DFT results

- Li2TlAsI6 (R-3), uniaxial strain ∥ [0001]: -1%: HSE calculated minimum vertical band gap 2.657 eV
- ordered Hf0.5Zr0.5O2 (I-4m2), at 7.5 GPa: HSE calculated minimum vertical band gap 5.802 eV
- C3IN (P21/m), at 1.5 GPa: r2SCAN0 calculated minimum vertical band gap 4.987 eV
- Sc3GaAlN5 (R3m), +3% uniaxial strain along [0001]: HSE calculated minimum vertical band gap 3.549 eV
- MgS2 (Pa-3), (001) biaxial strain, ε = +2%: r2SCAN0 calculated minimum vertical band gap 4.716 eV
- RbCdClBr2 (P21/m), (001) biaxial strain, ε = -0.75%: HSE calculated minimum vertical band gap 4.332 eV
- Ca2MgSe3 (P-3m1): DFT-LDA calculated minimum vertical band gap 2.788 eV
- GaSbO4 (gallium antimonate) (C2221), keeping the GaAsO4 lattice: r2SCAN-L calculated minimum vertical band gap 2.209 eV
- Pb2BiInS5 (Cmc21): HSE calculated minimum vertical band gap 2.321 eV
- Ba2SrMgS4 (P2/m): HSE calculated minimum vertical band gap 3.120 eV, hole effective mass m_h* harmonically averaged over directions 0.573 m_e
- Rb4I3BrF4 (Amm2), uniaxial strain ∥ [001]: +1.5%: CAM-B3LYP calculated minimum vertical band gap 5.719 eV
- Mg2Nb2O7 (C2/m): HSE calculated minimum vertical band gap 5.109 eV
- AgGaTe2 (I-42d), +2.4% shear strain between [100] and [001]: DD-RSH-CAM calculated minimum vertical band gap 1.327 eV [measured: unstrained AgGaTe2 (chalcopyrite, I-42d): band gap = 1.32 eV (298 K, direct)]
- ordered Si0.5Sn0.5 (P-6m2), (0001) biaxial strain, ε = +1%: TM (remark: doubtful: the gap is so narrow that the bands may be crossed or inverted) calculated minimum vertical band gap 0.151 eV
- MgHgS2 (C2/m): r2SCAN0 calculated minimum vertical band gap 4.144 eV
- MgScNO (P4/mmm), at 10 GPa: HSEsol calculated minimum vertical band gap 1.791 eV
- Al2BP2As (I-4m2): M08-SO calculated minimum vertical band gap 3.877 eV
- Ca3ZnO4 (Cmmm), -2.4% strain along [001], no Poisson relaxation: HSE calculated minimum vertical band gap 4.849 eV
- stannite-type copper zinc germanium selenide: HSE calculated minimum vertical band gap 0.873 eV [measured: Cu2ZnGeSe4 (I-4): band gap = 1.38 eV (powder, diffuse reflectance)]
- HfSn3O8 (P-4m2), -1.5% uniaxial strain along [001], other dimensions held: DD-r2SCANH calculated minimum vertical band gap 5.671 eV
- thortveitite-type scandium pyrogermanate: DFT-LDA calculated minimum vertical band gap 4.652 eV
- Cd3ZnSTe3 (R3m): sX-LDA calculated minimum vertical band gap 0.801 eV
- CsAcSeTe (R3m): DFT-LDA calculated minimum vertical band gap 2.131 eV
- K5H4Cl (Immm): r2SCANh calculated minimum vertical band gap 4.759 eV
- CsMg4P2As (P4/mmm): mTASK calculated minimum vertical band gap 2.815 eV
- CsAgBr2 (R-3m): r2SCAN+rVV10+SOC calculated minimum vertical band gap 2.791 eV
- COS (R3m), at 4.5 GPa: rVV10 calculated minimum vertical band gap 4.034 eV
- TiSnPtS6 (R3): rVV10 calculated minimum vertical band gap 0.810 eV
- ordered Al0.5In0.5P0.25As0.25Sb0.5 (Fmm2): DFT-LDA calculated minimum vertical band gap 0.286 eV
- Li2SiS3 (Cmc21), at 8 GPa: GGA-PBEsol calculated minimum vertical band gap 3.148 eV
- GaB4N3P2 (Imm2): vdW-DF-cx calculated minimum vertical band gap 0.956 eV
- GaAl2N3 (P63mc), (0001) biaxial strain, ε = -1%: HSE03 calculated minimum vertical band gap 4.378 eV [measured: GaAl2N3 (alloy, P63mc): band gap = 4.87 eV (film, optical transmittance and reflectance)]